DFT results

r2SCAN meta-GGA run on WPdNi6 intermetallic [P4/mmm, No. 123] finished: lattice constant a = 3.598 angstrom, lattice parameter c = 7.178 angstrom
vdW-DF2 run on W2Mo3S4Se6 [Cm, No. 8], atomically thin sheet, 1 layer finished: calculated minimum vertical band gap = 1.554 eV
mBEEF run on HfCoSi [I4/mmm], (100) surface, 9.2 Å film (remark: doubtful: it includes the strain energy of another functional's geometry) finished: surface energy = 2.6 J/m²
PET-OMat-S (machine-learned potential) run on NbIr3 [P63/mmc] finished: volume per atom = 15 Å^3/atom [observed: NbIr3 (Pm-3m): volume = 14.72 Å³/atom (diffraction)]